## Sr2CaWO6 (P21/c)
DFT-r2SCAN results
net magnetization: 0.00 μ_B/atom

## PbBi6O8(SO4)3 (P-1, No. 2)
DFT-r2SCAN results
cell volume per atom: 13.1 Å³/atom

## NaGaO2 (Pnma, No. 62)
r2SCAN+rVV10 results
signed distance to the hull of all other phases (positive above): 28 meV/atom

## α-Fe2O3 (R-3c), (01-12) surface
r2SCAN+U results
specific surface energy: 1.32 J/m²
expt.: Fe2O3 (R-3c): mean surface energy = 1.35 J/m² (300 K)

## Ca2SnTe3 (P-3m1, No. 164)
HSE06+D3 results
calculated minimum direct band gap: 1.11 eV
calculated Eg (with SOC): 0.89 eV
crystal density: 5.26 g/cm^3
signed distance to the hull of all other phases (positive above): 23 meV/atom

## NbVCo2Si2 (P-4m2, No. 115)
DFT-r2SCAN results
B0: 206 GPa

## Li3Nb6O11 (P-3m1)
DFT-r2SCAN results
B0: 124 GPa

## RbTi6Cl7 (P3, No. 143)
r2SCAN+rVV10 results
shear modulus μ: 12 GPa
tensile modulus: 32 GPa

## NaLa4AgO8 (Pmna, No. 53)
DFT-r2SCAN results
cell volume per atom: 15.3 Å³/atom

## BiSI (P-3m1, No. 164), compare: structure
DFT-PBEsol results
volume V from the PBE functional revised for solids (PBEsol): 32.20 Å³/atom
E_f (PBEsol): -0.403 eV atom⁻¹
expt.: BiSI (Pnma): volume = 29.62 Å³/atom (diffraction), formation enthalpy = -116.3 kJ/mol (powder, 298 K, decomposition pressure measurements)

## MgTiN2 (P4/nmm, No. 129)
DFT-r2SCAN results
ΔHf: -1.49 eV atom⁻¹

## Cu3SiTe4 (I-42m, No. 121)
HSEsol results
crystal density: 6.06 g/cm^3

## AgGe3Te4 (Pm, No. 6)
r2SCAN+rVV10 results
B0: 46 GPa

## crednerite (CuMnO2)
r2SCAN+U results
ΔHf: -1.50 eV atom⁻¹

## Cu3Cd2In3Si4S16 (P-4)
derived from HSE06, and from the study of doping limits (r2SCAN, against HSE06's band edges) results
Fermi energy range ΔEF between the two doping limits: 0.86 eV

## LiHg2InS4 (I-4, No. 82)
DFT-r2SCAN results
net magnetization: 0.00 μ_B/atom